| Crystal | Symmetry | Case | Method | Remark | Result | experiment |
|---|---|---|---|---|---|---|
| Cu7Ni | C2/m, no. 12 | +2.4% biaxial strain in (001), no Poisson relaxation | GFN1-xTB (tight binding) | - | elastic strain energy 8.447 meV per atom; mean in-plane stress (negative in compression) 3.327 GPa | - |
| elemental gallium | Cmce, no. 64 | - | PET-OMat-S (machine-learned potential) | - | atomic volume 20.3 Å^3/atom | volume = 19.47 Å³/atom (diffraction) |
| HgPbSTe | P4/mmm, no. 123 | - | RPBE | - | electronic density of states near the Fermi level (within about 0.2 eV) 0.379 states/eV per atom | - |
| Ge2SSe | R-3m, no. 166 | - | optB88-vdW | - | GH 42.88 GPa; modulus of elasticity (Hill average) 103.0 GPa; single-crystal elastic constant C11 109.3 GPa; single-crystal elastic constant C12 23.67 GPa; single-crystal elastic constant C13 37.92 GPa; single-crystal elastic constant C33 99.19 GPa | - |
| B5NP4 | Cm, no. 8 | - | PET-OMat-S (machine-learned potential) | without LO-TO splitting | highest phonon wavenumber at q = 0 (without LO–TO splitting) 892 cm^-1 | - |
| Ta2O5 | Pmmn | - | PBE | - | atomic volume 14.2 Å^3/atom | Ta2O5 (Pmmm): volume = 12.73 Å³/atom (diffraction) |
| Ag2GdSi2 | I4/mmm, no. 139 | - | PBEsol | - | magnetic moment per atom 1.39 μ_B/atom | - |
| ZnSiO3 | Ibam | +1.5% biaxial strain in the (001) plane | PBEsol | - | atomic volume 14.4 Å^3/atom | unstrained ZnSiO3 (C2/c): volume = 11.05 Å³/atom (diffraction) |
| Cu8Ag6PtNi | Pm, no. 6 | -2.4% biaxial strain parallel to (010) | PBEsol | - | length of lattice vector a 4.554 Å; b lattice parameter 2.783 Å; cell length c 16.92 Å; crystallographic density Dx 10.95 g/cm3; nearest-neighbor distance averaged over all atoms 2.531 Å; shortest Pt–neighbor distance in the first coordination shell 2.517 Å | - |
| HfMo2N3 | P-6m2 | +1.2% biaxial strain in the (0001) plane | r2SCAN | - | lattice strain perpendicular to the (0001) planes -0.755 % | - |
| ε-iron monosilicide | P2_13, no. 198 | - | PBE | - | length of lattice vector a 4.448 Å; crystallographic density Dx 6.336 g/cm3; nearest-neighbor distance averaged over all atoms 2.277 Å; shortest Fe–neighbor distance in the first coordination shell 2.277 Å; largest Fe–ligand distance in the first coordination shell 2.727 Å | a = 4.489 Å (B20, 298 K), density = 6.1 g/cm³ |
| manganese dichloride | C2/m, no. 12 | +1.2% biaxial strain parallel to (001) | rev-vdW-DF2 | - | atomic volume 22.6 Å^3/atom | - |
| scandium orthoaluminate | R3c, no. 161 | - | WC | - | direction-averaged hole mass mh (harmonic mean) 1.082 m_e | - |
| NbTa2C3 | I4/mmm, no. 139 | - | PET-OMAD-S (machine-learned potential) | - | atomic volume 11.0 Å^3/atom | - |
| InBSH4 | F-43m | - | PET-MAD-S 1.6 (machine-learned potential) | - | lowest q = 0 optical phonon frequency ν_opt (minus sign if imaginary) 129.8 cm^-1 | - |
| Sr2CdGeO5 | Pmm2 | - | MACE-MPA-0 (machine-learned potential) | without LO-TO splitting | highest phonon wavenumber at q = 0 (without LO–TO splitting) 795 cm^-1 | - |
| Zn2CoK2O4 | C2/c, no. 15 | - | PBE+U | - | highest spin moment of any atom 2.640 μ_B | - |
| rock-salt tin antimonide | - | +2.4% biaxial strain parallel to (001) | PBE+D3(BJ) | without LO-TO splitting | highest phonon wavenumber at q = 0 (without LO–TO splitting) 109 cm^-1 | - |
| hcp Al | P63/mmc | - | MEAM (force field) | - | single-crystal elastic constant C44 26.80 GPa; Voigt-Reuss-Hill Poisson ratio ν_VRH 0.319; vL (polycrystal) 6.706 km s⁻¹; speed of sound (shear waves, polycrystal) 3.458 km s⁻¹; Debye characteristic temperature from elastic data 451.4 K | Al (Fm-3m): transverse speed of sound = 3.1 km/s (torsion wave in bar), Debye temperature = 385 K (calorimetric, fit at T near theta/2); Al (fcc, Fm-3m): Poisson's ratio = 0.33; Al (phase not stated): longitudinal speed of sound = 6.42 km/s (298 K, orientation average) |
| VSSe | - | isolated sheet | PBEsol | doubtful | E_vac − EF 4.95 eV | - |
| Gd3Hg6Ge5 | Pmmn | - | PBE+U | - | heat of formation -0.21 eV atom⁻¹ | - |
| PdCoFe2 | R3m, no. 160 | - | PBE | - | magnetic moment per atom 1.88 μ_B/atom | - |
| calcium carbodiimide | R-3m, no. 166 | - | r2SCAN | - | computed electronic band gap 3.98 eV | - |
| AgSO3 | P21/m | - | MACE-MPA-0+D3(BJ) (machine-learned potential) | - | GH 16.57 GPa; modulus of elasticity (Hill average) 44.60 GPa; Voigt-Reuss-Hill Poisson ratio ν_VRH 0.346 | - |